DFT results

compound & space group & case & observed & functional & remark & V/N [Å3/atom] \\
\hline
intermetallic ThGa$_{2}$ & I4$_{1}$/amd & (001) plane strained biaxially by +0.8% & unstrained ThGa2 (I41/amd): volume 22.10 Å³/atom (diffraction) & MACE-MPA-0 (machine-learned potential) & - & 23 \\
bcc Mo & - & - & volume 15.58 Å³/atom (diffraction) & r²SCAN & - & 16 \\
ordered Ta$_{0.5}$Nb$_{0.5}$P & Pc & - & - & GGA-PBEsol & - & 16 \\
α-GeSe & Pnma & - & volume 22.57 Å³/atom (diffraction) & DFT-LDA & - & 22 \\
ordered Si$_{0.5}$Ge$_{0.5}$ & Cm & - & - & r²SCAN & - & 21 \\
PdNiGeSi & Pmn2$_{1}$ & (001) plane strained biaxially by +3% & - & GGA-PBE & - & 15 \\
Ta3Nb3C4N2 & Pm & +4.5% uniaxial strain along [001] & - & GGA-PBE & - & 12 \\
ordered CdS$_{0.5}$Se$_{0.25}$Te$_{0.25}$ & Pm & under 0.5 GPa pressure & - & PBE+D3(BJ) & - & 28 \\
Si$_{4}$CSn$_{3}$ & Pm & +3% [010] uniaxial strain & - & r²SCAN & - & 22 \\
PtAuAg2Zn4 & Pmmm & - & - & PET-OMat-S (machine-learned potential) & doubtful: it relaxed to a cell whose proportions differ from the given one's by over 8% & 16 \\
Li7Sn2 & Cmmm & +1% uniaxial strain along [010] & unstrained Li7Sn2 (Cmmm): volume 17.84 Å³/atom (diffraction) & PET-OMAD-S (machine-learned potential) & - & 17 \\
strontium chromium nitride (Sr$_{3}$CrN$_{3}$) & P6$_{3}$/m & under 10 GPa pressure & - & GGA-PBE & - & 17 \\
B20 CoSi & - & - & - & PET-MAD-S 1.6 (machine-learned potential) & - & 10 \\
ordered Ga$_{0.4}$Al$_{0.6}$As$_{0.6}$Sb$_{0.4}$ & R3m & - & - & MACE-MPA-0 (machine-learned potential) & - & 26 \\
indium vanadium carbide (InVC$_{2}$) & P3m1 & +1% [0001] uniaxial strain & - & GGA-PBE & - & 14 \\
cubic LaAlO3 & Pm-3m & -1% biaxial strain in the (111) plane & unstrained LaAlO3 (Pm-3m): volume 11.08 Å³/atom (diffraction) & RPBE+D3 & - & 11 \\
ordered ZnS$_{0.5}$Se$_{0.5}$ & P$\bar{4}$m2 & - & - & MACE-MPA-0 (machine-learned potential) & - & 22 \\
ordered W$_{0.5}$Mo$_{0.5}$S$_{1.5}$Se$_{0.5}$ & P3m1 & - & - & DFT-LDA & - & 18 \\
ordered Ge$_{0.5}$Si$_{0.5}$O$_{2}$ & C2 & - & - & MACE-MPA-0 (machine-learned potential) & - & 17 \\
intermetallic CoFe & Cmmm & +1.5% [001] uniaxial strain & unstrained CoFe (Pm-3m): volume 11.66 Å³/atom (diffraction) & GGA-PBEsol & - & 11 \\
tantalum tungsten molybdenum phosphide (TaWMo$_{2}$P$_{4}$) & Amm2 & (001) plane strained biaxially by -1% & - & PET-OMat-S (machine-learned potential) & - & 15 \\
PbSiC2 & P3m1 & -3% biaxial strain in the (0001) plane & - & GGA-PBEsol & - & 13 \\
ordered In$_{0.5}$Sc$_{0.5}$N & I$\bar{4}$2d & - & - & GGA-PBE & - & 15 \\
Li$_{4}$Tl$_{2}$CS & R$\bar{3}$m & - & - & GGA-PBE & - & 18 \\